DFT results

- 2H-TaSe2 (P63/mmc), -2% uniaxial strain along [11-20]: HISS+SOC calculated electronic band gap 0.00 eV [measured: unstrained TaSe2 (P63/mmc): band gap 0 eV (a metal, no gap)]
- C18H14O2S2 (P-1), under an applied pressure of 4 GPa: HSE06+D3(BJ) calculated electronic band gap 1.02 eV
- KNa2YCl6 (R3), +1.5% biaxial strain in the (0001) plane: HSE calculated electronic band gap 6.75 eV
- Si3C4 (C2/m): HSE calculated electronic band gap 1.55 eV